Simulation summary

formula & space group & system & method & EA [eV] & measured \\
\hline
beta-Ga2O3 & C2/m & (100) surface, 6.0 Å film & HSE06@PBE & 4.45 & electron affinity = 4 eV (single crystal, (100) face, photoemission spectroscopy) \\